Computed values

L10 CoNi by vdW-DF-cx -> volume per atom 10.5 Å^3/atom
alpha-manganese sulfide (space group Fm-3m), P = 6 GPa by PBE (remark: not the ground state) -> volume per atom 15.2 Å^3/atom [lab value: MnS (Fm-3m) at ambient pressure: volume = 17.82 Å³/atom (diffraction)]
gaspéite (nickel carbonate) by SevenNet-0 (machine-learned potential) -> volume per atom 9.3 Å^3/atom [lab value: volume = 9.05 Å³/atom (diffraction)]
alpha-tantalum hemicarbide by PBEsol -> volume per atom 13.6 Å^3/atom [lab value: volume = 13.77 Å³/atom (293 K, diffraction)]